First-principles data

When LiNaSe (F4̄3m) is calculated with SevenNet-l3i5 (machine-learned potential), the atomic volume is 22.8 Å³ per atom. We ran DFT (LDA) on 1T-HfS2 (P-3m1) and found that its atomic volume is 20.7 Å³ per atom. When CuAu (Pmmn) is calculated with EAM (force field) (remark: doubtful: it relaxed to a cell whose proportions differ from the given one's by over 8%), the atomic volume is 14.0 Å³ per atom. As measured, CuAu (P4/mmm) has a volume of 14.39 Å³/atom (diffraction). When Al5N3As2 (I-4m2) is calculated with SevenNet-0 (machine-learned potential) (remark: doubtful: it relaxed to a cell whose proportions differ from the given one's by over 8%), the atomic volume is 14.7 Å³ per atom. When Ga₃AlLi₄O₈ (C2) is calculated with DFT-PBE, the atomic volume is 11.4 Å³ per atom. We ran DFT-PBEsol on Ge₂BiSbTe₅ (Cm) and found that its atomic volume is 30.5 Å³ per atom. We ran rev-vdW-DF2 on body-centered tetragonal In and found that its atomic volume is 27.3 Å³ per atom. In experiments on In (I4/mmm), the volume is 26.14 Å³/atom (diffraction). We ran DFT-PBE on PdIr (P4/mmm) and found that its atomic volume is 14.8 Å³ per atom.